DFT results

According to r2SCAN+rVV10, CdSn5S6 (Pm) (+0.75% biaxial strain in the (010) plane) has an a of 5.998 angstrom, a b-axis lattice constant of 3.984 angstrom, a c-axis lattice parameter of 12.17 angstrom, a density ρ of 5.196 g/cm3, an average distance from each atom to its closest neighbor of 2.619 angstrom and a smallest first-neighbour distance of sulfur of 2.561 angstrom.

At the DFT-PBEsol level, Mn2OSe (P-4m2) (+2% biaxial strain in the (001) plane) shows an a of 3.724 angstrom, a c-axis lattice parameter of 4.569 angstrom, a density ρ of 5.369 g/cm3, an average distance from each atom to its closest neighbor of 2.097 angstrom, a smallest first-neighbour distance of selenium of 2.486 angstrom and a longest Se–neighbour distance in the first coordination sphere of 2.486 angstrom.

According to DFT-PBE, Li2SrNb2O7 (I4/mmm) has an a of 3.978 angstrom, a c-axis lattice parameter of 18.32 angstrom, a density ρ of 4.573 g/cm3, an average distance from each atom to its closest neighbor of 2.045 angstrom, a smallest first-neighbour distance of lithium of 2.074 angstrom and a longest Li–neighbour distance in the first coordination sphere of 2.074 angstrom. Experimentally, it has a = 3.958, c = 18.011 Å (diffraction).

At the DFT-PBE level, LiIO3 (P63) (-1% biaxial strain in the (0001) plane) shows an a of 5.467 angstrom, a c-axis lattice parameter of 5.288 angstrom, a density ρ of 4.412 g/cm3, an average distance from each atom to its closest neighbor of 1.886 angstrom, a smallest first-neighbour distance of iodine of 1.836 angstrom and a longest I–neighbour distance in the first coordination sphere of 1.836 angstrom. In the lab, unstrained LiIO3 (P63) shows a = 5.478, c = 5.17 Å (diffraction). In the lab, unstrained LiIO3 (α, hexagonal, P63) shows a density of 4.5 g/cm³ (293 K).

According to DFT-PBE, VAg3 (Pm-3m) has an a of 4.130 angstrom, a density ρ of 8.828 g/cm3 and an average distance from each atom to its closest neighbor of 2.920 angstrom.

According to DFT-r2SCAN, ZrMoN2 (P-6m2, hexagonal) has an a of 3.641 angstrom, a c-axis lattice parameter of 4.473 angstrom, a density ρ of 6.956 g/cm3 and an average distance from each atom to its closest neighbor of 2.102 angstrom.

According to DFT-PBEsol, AuTe2I (Pmma, orthorhombic) has an a of 12.38 angstrom, a b-axis lattice constant of 4.074 angstrom, a c-axis lattice parameter of 4.736 angstrom, a density ρ of 8.048 g/cm3 and an average distance from each atom to its closest neighbor of 2.848 angstrom. Experiment gives it a = 12.579, b = 4.056, c = 4.741 Å (diffraction, on the paper's own axes).

According to DFT-PBE, Pr4Fe3B6 (R-3m, rhombohedral) has an a of 5.419 angstrom and a c-axis lattice parameter of 22.83 angstrom.

According to DFT-PBEsol, HfZrSe4 (I-4m2, tetragonal) (+1.5% biaxial strain in the (001) plane) has an a of 5.348 angstrom, a c-axis lattice parameter of 10.83 angstrom, a density ρ of 6.279 g/cm3, an average distance from each atom to its closest neighbor of 2.632 angstrom, a smallest first-neighbour distance of hafnium of 2.617 angstrom and a longest Hf–neighbour distance in the first coordination sphere of 2.675 angstrom.

According to DFT-PBE, calcite-type scandium borate (R-3c, rhombohedral) has an a of 4.791 angstrom, a c-axis lattice parameter of 15.45 angstrom, a density ρ of 3.367 g/cm3, an average distance from each atom to its closest neighbor of 1.538 angstrom, a smallest first-neighbour distance of boron of 1.387 angstrom and a longest B–neighbour distance in the first coordination sphere of 1.387 angstrom. In the lab, it shows a = 4.75, c = 15.27 Å (calcite type) and a density of 3.45 g/cm³ (calcite type).

According to DFT-PBE, B2 ScAl (Pm-3m) has an a of 3.380 angstrom, a density ρ of 3.095 g/cm3 and an average distance from each atom to its closest neighbor of 2.927 angstrom. As measured, it has a = 3.45 Å (CsCl type, 298 K).

According to DFT-PBEsol, BaNb3O6 (R3m) (+0.5% uniaxial strain along [0001]) has an a of 12.14 angstrom, a c-axis lattice parameter of 2.868 angstrom, a density ρ of 6.968 g/cm3, an average distance from each atom to its closest neighbor of 2.118 angstrom, a smallest first-neighbour distance of niobium of 2.062 angstrom and a longest Nb–neighbour distance in the first coordination sphere of 2.193 angstrom. In the lab, unstrained BaNb3O6 (R3m) shows a = 11.433, c = 3.495 Å (diffraction).

According to DFT-PBE, TaAl (Cmmm, orthorhombic) has an a of 3.774 angstrom, a b-axis lattice constant of 4.218 angstrom, a c-axis lattice parameter of 4.230 angstrom, a density ρ of 10.26 g/cm3 and an average distance from each atom to its closest neighbor of 2.830 angstrom.

At the DFT-PBE level, PbGe7 (P3m1, trigonal) shows an a of 4.168 angstrom, a c-axis lattice parameter of 13.86 angstrom, a density ρ of 5.701 g/cm3, an average distance from each atom to its closest neighbor of 2.535 angstrom, a smallest first-neighbour distance of lead of 2.673 angstrom and a longest Pb–neighbour distance in the first coordination sphere of 2.754 angstrom.

According to PBE+U, K2VO3F (Pnma, orthorhombic) has an a of 8.063 angstrom, a b-axis lattice constant of 6.344 angstrom and a c-axis lattice parameter of 10.46 angstrom.

At the DFT-PBE level, Nb4C2PS (P-6m2, hexagonal) shows an a of 3.303 angstrom, a c-axis lattice parameter of 11.64 angstrom, a density ρ of 6.928 g/cm3, an average distance from each atom to its closest neighbor of 2.312 angstrom, a smallest first-neighbour distance of sulfur of 2.627 angstrom and a longest S–neighbour distance in the first coordination sphere of 2.627 angstrom.